Task: estimate the GFN1-xTB (tight binding) result for CaF2-type NiSi2 (-1.5% uniaxial strain parallel to [001]).
Answer: volume 15 Å³ per atom
As measured, unstrained NiSi2 (Fm-3m) has a volume of 13.17 Å³/atom (diffraction).